Computed values

We ran r²SCAN+rVV10 on HfMo2 (P63/mmc) and found that its volume is 17.8 A^3/atom. When HfMo2 (Fd-3m) is measured, the volume is 18.13 Å³/atom (diffraction). We ran r²SCAN+rVV10 on rhombohedral Ag3K3P2 (R-3m) and found that its volume is 25.7 A^3/atom. We ran DFT-r2SCAN on MgNi5As2 (Immm) and found that its volume is 13.1 A^3/atom. When orthorhombic W2VNb (Immm) is calculated with DFT-r2SCAN, the volume is 15.7 A^3/atom. We ran r²SCAN+rVV10 on monoclinic Rb2SiS3 (C2/m) and found that its volume is 29.0 A^3/atom. Experiment gives Rb2SiS3 (C2/m) a volume of 29.48 Å³/atom (296 K, diffraction). We ran DFT-r2SCAN on monoclinic LuLi3I6 (C2) and found that its volume is 33.9 A^3/atom. We ran DFT-r2SCAN on half-Heusler AlLiSi and found that its volume is 17.3 A^3/atom. Measurements on it find a volume of 17.38 Å³/atom (diffraction). We ran r²SCAN+rVV10 on cubic BiRb3 and found that its volume is 44.0 A^3/atom. We ran DFT-r2SCAN on tetragonal SnGaAgSe4 (I-4) and found that its volume is 27.5 A^3/atom. When rhombohedral ThSmN2 (R-3m) is calculated with DFT-r2SCAN, the volume is 16.8 A^3/atom. We ran DFT-r2SCAN on orthorhombic Nb3MgN4 (Cmmm) and found that its volume is 10.5 A^3/atom. We ran DFT-HSE06 on rhombohedral Y2CS (R-3m) and found that its volume is 18.9 A^3/atom. When tetragonal YLi2Si2 (I4/mmm) is calculated with r²SCAN+rVV10, the volume is 17.9 A^3/atom. We ran r²SCANh on rhombohedral GaNaO2 (R-3m) and found that its volume is 10.1 A^3/atom. When GaNaO2 (Pna21) is measured, the volume is 13.12 Å³/atom (diffraction). When rhombohedral Hf6Ag7F31 (R-3) is calculated with r²SCAN0, the volume is 12.3 A^3/atom. We ran r²SCAN0 on tetragonal CdCaO2 (P4/mmm) and found that its volume is 13.1 A^3/atom.